SnInIBr2 (space group C2/m) by DFT (LDA) → V/N 34 A^3/atom
ZnAgCd2 (space group P4mm) by r²SCAN+SOC → V/N 18 A^3/atom
SnMnNa2S4 (space group I-4) by r²SCAN+rVV10 (remark: doubtful: it relaxed to a cell whose proportions differ from the given one's by over 8%) → V/N 25 A^3/atom
CuScOTe (space group P4/nmm) by SCAN+rVV10 → V/N 16 A^3/atom
Mg2Ti3 (space group R-3m), biaxial ε∥ = -0.8%, (0001) plane by MACE-MPA-0 (machine-learned potential) → V/N 19 A^3/atom
antiperovskite InSc3N by PET-OMat-S (machine-learned potential) → V/N 18 A^3/atom [expt.: volume 17.60 Å³/atom (diffraction)]
CsLiSO4 (space group F-43m) by DFT-PBEsol → V/N 17 A^3/atom [expt.: CsLiSO4 (Pnma): volume 16.25 Å³/atom (diffraction)]
Hf2ZrS2TeSe3 (space group Cm) by rVV10 → V/N 26 A^3/atom
CuGaSe2 (copper gallium diselenide) (space group P3m1) by PET-MAD-S 1.6 (machine-learned potential) → V/N 22 A^3/atom [expt.: CuGaSe2 (I-42d): volume 21.76 Å³/atom (293 K, diffraction)]
Sr2Ca2SbBiO (space group I4mm), ε_[001] = +2%, uniaxial by MACE-MPA-0 (machine-learned potential) → V/N 29 A^3/atom
Ag2MgSiSe4 (space group I-42m), ε_[001] = -3%, uniaxial by PET-MAD-S 1.6 (machine-learned potential) → V/N 25 A^3/atom
Sr4Sb2O (space group I4mm) by SCAN → V/N 31 A^3/atom
InAu4La (space group F-43m) by DFT (r2SCAN) → V/N 21 A^3/atom
CaLi4P2 (space group R-3m) by DFT (r2SCAN) → V/N 16 A^3/atom
BiRh2Fe2Ba2As3 (space group C2) by DFT (r2SCAN) → V/N 22 A^3/atom
PdRhBa2 (space group R3m) by DFT-PBEsol → V/N 36 A^3/atom